Simulation summary

* Sc$_{4}$SnN$_{2}$Se (P-6m2): GGA-PBEsol volume 15.8 A^3/atom
* CuAl2-type CuIn2 (I4/mcm): optB86b-vdW volume 19.8 A^3/atom
* MgHg$_{2}$ZnO$_{4}$ (Cm): GGA-PBEsol volume 14.3 A^3/atom
* CsCl (caesium chloride) (P6$_{3}$/mmc): r²SCAN+D4 volume 42.3 A^3/atom; vs experiment: CsCl (Pm-3m): volume = 35.04 Å³/atom (diffraction)
* AgLaSn (P4/nmm): optB86b-vdW volume 26.8 A^3/atom
* RhPdCuAl (F-43m), +1% biaxial strain parallel to (111): GGA-PBEsol volume 13.2 A^3/atom
* NiPtGeO$_{6}$ (Cm): rVV10 volume 11.3 A^3/atom
* LiCaRuGa3 (R3m), -1.5% biaxial strain in the (0001) plane: HSE volume 17.3 A^3/atom
* SrCa2As2 (P-3m1): mBEEF volume 31.2 A^3/atom
* Zr$_{2}$MoRh (Fm-3m): GGA-PBEsol volume 17.4 A^3/atom
* Mo$_{3}$WS$_{12}$ (P4): r²SCAN+D3(BJ) volume 23.7 A^3/atom
* Heusler NbCo$_{2}$Al (Fm-3m): TM volume 12.9 A^3/atom
* K$_{3}$LaTb$_{2}$S$_{6}$ (C2/m): r²SCAN volume 27.1 A^3/atom
* V$_{10}$InGa (C2/m): PET-OMAD-S (machine-learned potential) volume 13.6 A^3/atom
* CsNaCdS$_{2}$ (I-4m2): DFT-LDA volume 25.5 A^3/atom
* ZnY$_{2}$ScN (P4/mmm): optB86b-vdW volume 19.8 A^3/atom